First-principles data

Task: estimate the r²SCAN result for ordered Cd0.75Hg0.25S (R3m) (+1% biaxial strain in the (11-20) plane).
Answer: cell volume per atom 25.9 Å3/atom

Q: What does r²SCAN give for ordered Y2Sn0.5Ge0.5Se (P2/m)?
A: The cell volume per atom is 26.2 Å3/atom.

Q: What does HSE give for β-B2O3 (Cmc21)?
A: The cell volume per atom is 7.4 Å3/atom.
Experimentally, B2O3 (P3121) has a volume of 9.05 Å³/atom (diffraction).

Q: What does OFR2 give for MoPtCo6 (P4/mmm)?
A: The cell volume per atom is 11.4 Å3/atom.

Q: What does MACE-MPA-0 (machine-learned potential) give for Mo4Rh8Co3Ni (Cm) (-1% biaxial strain in the (010) plane)?
A: The cell volume per atom is 13.4 Å3/atom.

Task: estimate the GGA-PBEsol result for TlCuF3 (Pm-3m) (remark: doubtful).
Answer: cell volume per atom 13.5 Å3/atom

Q: What does LDA give for CoSn (Pm-3m)?
A: The cell volume per atom is 14.6 Å3/atom.

Task: estimate the r²SCAN+D3(BJ) result for PtS2Cl6 (P-1) (at 1 GPa).
Answer: cell volume per atom 23.5 Å3/atom

Task: estimate the GGA-PBEsol result for SrPbGe2O6 (Fm-3m) (+1.5% uniaxial strain along [111]).
Answer: cell volume per atom 11.3 Å3/atom

Task: estimate the WC result for SrZnGe2O6 (R-3).
Answer: cell volume per atom 13.5 Å3/atom

Q: What does PET-OMat-S (machine-learned potential) give for orthorhombic CaTiO3 (Pnma)?
A: The cell volume per atom is 11.4 Å3/atom.
As measured, CaTiO3 (Pnma) has a volume of 11.18 Å³/atom (298 K, diffraction).

Q: What does GGA-PBEsol give for URh2Ge2 (I4/mmm) (+2.4% uniaxial strain along [100])?
A: The cell volume per atom is 17.0 Å3/atom.

Q: What does rev-vdW-DF2 give for TiV2S6 (P-31m)?
A: The cell volume per atom is 17.3 Å3/atom.

Q: What does CHGNet 0.3.0 (machine-learned potential) give for ordered AlP0.5As0.5 (P-4m2)?
A: The cell volume per atom is 22.1 Å3/atom.

Task: estimate the r²SCAN result for Ti4Mn3Ru (Pmmm) (remark: doubtful).
Answer: cell volume per atom 14.1 Å3/atom

Task: estimate the PET-OMat-S (machine-learned potential) result for Sc3Cu (Cmcm).
Answer: cell volume per atom 21.2 Å3/atom

Task: estimate the HSE06+D3 result for C5H4N2O3Se2 (P-1) (at 3 GPa).
Answer: cell volume per atom 10.5 Å3/atom

Task: estimate the GGA-PBEsol result for BaIn4O7 (Pmmn).
Answer: cell volume per atom 15.8 Å3/atom

Task: estimate the PET-MAD-S 1.6 (machine-learned potential) result for Cu3LaAs2 (P-3m1).
Answer: cell volume per atom 17.4 Å3/atom

Task: estimate the r²SCAN+rVV10 result for Ti3Si (Cmcm).
Answer: cell volume per atom 15.3 Å3/atom

Task: estimate the GGA-PBEsol result for ordered HfZrMo0.75W0.25Ir (P-43m) (-1.5% biaxial strain in the (001) plane).
Answer: cell volume per atom 17.0 Å3/atom

Task: estimate the r²SCAN+rVV10 result for BaCd2 (Imma).
Answer: cell volume per atom 31.0 Å3/atom

Task: estimate the MACE-MPA-0 (machine-learned potential) result for ordered Ga0.2Al0.8As0.8Sb0.2 (Imm2) (-0.75% biaxial strain in the (001) plane).
Answer: cell volume per atom 24.3 Å3/atom

Task: estimate the r²SCAN result for PtIr3Al4 (Im-3m).
Answer: cell volume per atom 13.7 Å3/atom